We ran PBEsol on ordered Ba1.5Sr1.5MnN3 (space group No. 174) (+4.5% equibiaxial strain in (0001)) and found that its volume is 21.8 Å³/atom. We ran revPBE on α-quartz O2Si (space group No. 154) (-1% equibiaxial strain in (0001)) and found that its volume is 13.1 Å³/atom. In the lab, unstrained O2Si (P3221) shows a volume of 12.56 Å³/atom (diffraction). When Al3P2As (space group P3m1) (+0.5% uniaxial strain along [0001]) is calculated with PBEsol, the volume is 21.3 Å³/atom. When ordered RbCl0.5I0.5 (space group No. 166) is calculated with PBEsol, the volume is 42.0 Å³/atom. We ran MACE-MPA-0 (machine-learned potential) on AsB2Sb (space group No. 115) and found that its volume is 16.0 Å³/atom. When CFe6Hf3Sn2 (space group No. 164) is calculated with SevenNet-l3i5 (machine-learned potential), the volume is 15.0 Å³/atom. We ran PET-OMAD-S+D3(BJ) (machine-learned potential) on CaI3Rb (space group No. 62) and found that its volume is 37.1 Å³/atom. When Ce2CoZrO6 (space group Fm-3m) is calculated with PBE, the volume is 12.6 Å³/atom.